Computed values

Compound  Space group  Case  Theory  Remark  Result  experiment
orthorhombic TiTa2W2C5  Imm2, No. 44  -  DFT-r2SCAN  -  calculated band gap 0.0 eV  -
orthorhombic Pd2Si  Pnnm, No. 58  under an applied pressure of 15 GPa  DFT-r2SCAN  -  D(E) averaged from about 0.4 eV below to about 0.4 eV above EF 0.299 states/eV per atom  -
rhombohedral ordered Mg0.5Zn0.5O  R-3m, No. 166  under biaxial strain of +2.4% in the (0001) plane, other dimensions fixed  DFT-PBEsol  without LO-TO splitting  ω_max(Γ) 504 cm⁻¹  -
C15 HfCo2  Fd-3m, No. 227  collinear AFM, moments changing sign from one (001) plane to the next  DFT-PBE  -  calculated band gap 0.0 eV  -
monoclinic Ga2AlP3  Cm, No. 8  -  HSE06@PBE  -  calculated band gap 2.3 eV  -
rhombohedral ordered ScGa0.5Al0.5O3  R3, No. 146  (0001) biaxial strain, ε = +1.5%  DFT-PBEsol  doubtful  harmonic average of the effective mass of holes over crystal directions 1.121 m_0  -
monoclinic ordered Hf0.5Ti0.5GeSi  C2, No. 5  (001) biaxial strain, ε = +1.2%  WC  -  D(E) averaged from about 0.2 eV below to about 0.2 eV above EF 0.340 states/eV per atom  -
tetragonal HfO2  P4_2/mnm, No. 136  in the TiO2 lattice  GW (G0W0@LDA)  -  calculated lowest direct bandgap 6.149 eV  unstrained HfO2 (monoclinic, P21/c): smallest direct gap = 5.61 eV (powder, 300 K, diffuse reflectance)
Ru2PtNiAl4  R-3m  -  DFT (LDA)  -  mean atomic volume 13 A^3/atom  -
tetragonal NiAg2Cu4  I4mm, No. 107  (001) biaxial strain, ε = -4.5%  EAM (force field)  -  ΔE vs. the undeformed cell 11.59 meV/atom; average in-plane stress (tensile positive) -3.664 GPa  -
cubic MnCo  Pm-3m, No. 221  -  vdW-DF-cx  -  mean atomic volume 11 A^3/atom  -
orthorhombic LiLaPbP2  Pmmm, No. 47  -  DFT-r2SCAN  doubtful: it includes the strain energy of another functional's geometry  formation energy per atom -0.8 eV per atom  -
W  -  -  DFT-PBE  -  mean atomic volume 16 A^3/atom  volume = 15.85 Å³/atom (diffraction)
Li2MnN2O8  P4bm  -  PBE+U  -  formation energy per atom -1.0 eV per atom  -
cubic HfGe  F-43m, No. 216  -  MS2  -  mean atomic volume 27 A^3/atom  -
hexagonal TaSnS2  P6_3/mmc, No. 194  (0001) biaxial strain, ε = +1%  PET-MAD-S 1.6 (machine-learned potential)  -  mean atomic volume 21 A^3/atom  unstrained TaSnS2 (P63/mmc): volume = 20.49 Å³/atom (diffraction)